Crystal	Space group	Case	measured	Theory	Result
3R-MoSe2	R3m	-2% uniaxial strain along [0001]	unstrained MoSe2 (P63/mmc): smallest direct gap = 1.54 eV (spectroscopic ellipsometry)	LDA	calculated smallest direct gap 1.536 eV
C6H6N2OSe2	P2_1, #4	in the unit cell of C6H6N2OS2	-	r²SCAN+D3(BJ)	calculated smallest direct gap 1.296 eV
C48H20Cl4	P-1	-	-	LC-ωPBE	calculated smallest direct gap 6.760 eV
AgGaS2	P3m1, #156	under uniaxial strain of +3% in the [11-20] direction, other dimensions fixed	unstrained AgGaS2 (chalcopyrite, I-42d): band gap = 2.7 eV (298 K)	HISS	calculated smallest direct gap 2.130 eV; hole mass (harmonic mean over directions) 0.562 m_e